When a (11-20) slab of LaYO3 (space group P3m1, no. 156) (5.7 Å slab) is calculated with PBE, the theoretical VBM–CBM gap is 2.5 eV.
We ran HSE06@PBE on CdZn3O4 (space group P3m1, no. 156) and found that its theoretical VBM–CBM gap is 1.7 eV. When CdZn3O4 (alloy, P63mc) is measured, the band gap is 2.46 eV (film, near-band-edge luminescence).
When GeSiN2O (space group Cm) is calculated with PBE, the theoretical VBM–CBM gap is 3.4 eV.
When a nanosheet of CuSnO2 (space group P4mm, no. 99) (3-layer) is calculated with r2SCAN, the theoretical VBM–CBM gap is 0.0 eV.